Simulation summary

ζ-Ta4C3 (space group R-3m), (10-14) surface; r2SCAN meta-GGA; workfunction: 3.5 eV
RbZnAuS2 (space group Cmme); Boltzmann equation in r2SCAN; proportion of κL due to wave-like phonon tunnelling at 300 K (Boltzmann equation, r2SCAN): 11.37 %; lattice thermal conductivity anisotropy κ_max/κ_min at 300 K (r2SCAN): 2.82; lowest directional κL at 300 K (r2SCAN): 0.43 W/(m·K); r2SCAN average phonon linewidth-to-frequency ratio at 300 K: 3.6 %; r2SCAN BTE lattice thermal conductivity at 300 K, averaged over x, y and z: 0.92 W/(m·K)
BaCa2P2 (space group P-3m1); r2SCAN+rVV10; phononic thermal conductivity κph parallel to the crystallographic a axis at 300 K from the BTE at the r2SCAN level: 4.55 W/(m·K); phonon thermal conductivity along b at 300 K from r²SCAN Boltzmann transport calculations: 4.55 W/(m·K); r2SCAN BTE lattice thermal conductivity along c at 300 K: 3.55 W/(m·K); κ-weighted median phonon MFP (r2SCAN, BTE, 300 K): 46.0 nm; lattice contribution to the thermal conductivity at 300 K (directional average, single isotope per element, r2SCAN + BTE): 4.24 W/(m·K); proportion of heat-carrying phonon scattering due to four-phonon interactions in an r2SCAN BTE calculation at 300 K: 6.6 %
Hg4Se3S (space group P-4m2), (001) face; r2SCAN+rVV10; surface energy σ: 0.2 J m-2
PbGeSe2 (space group Pm); r2SCAN+rVV10; average volume per atom: 27 Å³/atom
Sc2GaAs (space group Cmcm), (010) face; r2SCAN meta-GGA; workfunction: 4.1 eV
InSbSe (space group Pm); a photodiode's simulation (drift-diffusion, with HSE06's gap and carriers and r2SCAN+rVV10's spectrum) (remark: for evenly absorbed light, since the calculation absorbs none); photodiode 3 dB bandwidth: 13.78 GHz; photocurrent density at saturation: 3923.9 A/cm²
AgHg2AlSe4 (space group I-42m), (001) surface; r2SCAN+rVV10; ionization potential (IP): 5.6 eV
Hf2Ge (space group I4/mcm); r2SCAN meta-GGA; average volume per atom: 19 Å³/atom
calcium metagermanate (CaGeO3) (space group P-1); r2SCAN meta-GGA; average volume per atom: 13 Å³/atom; vs measured: volume = 14.31 Å³/atom (diffraction)
Nd2Rh3Al9 (space group Cmcm), (001) face; r2SCAN meta-GGA; surface energy σ: 1.6 J m-2
LaFeSi (space group P4/nmm); Meep, on r2SCAN+rVV10; image contrast of the mask's dense lines: 94.6 %; mask ΔBF between two pitches: 8.6 nm
Rh3CuAl2 (space group P4/mmm); r2SCAN meta-GGA; mass per unit volume: 9.06 g/cm^3; E_compound − E_competing phases: 29 meV atom⁻¹; atomization energy per atom: 5.35 eV atom⁻¹; density of states at the Fermi level: 0.43 per eV per atom
Y2CTe (space group P63/mmc); r2SCAN meta-GGA; average volume per atom: 22 Å³/atom
KCrO2 (space group R-3m); HSE06 with independent particles; Vd (HSE06 bands): 34.0; HSE06 high-frequency dielectric constant in the independent-particle approximation: 3.73; α_HSE06(193 nm): 35.82 per μm
Co2P2O7 (space group P21/c); r2SCAN+U; bulk elastic modulus: 120 GPa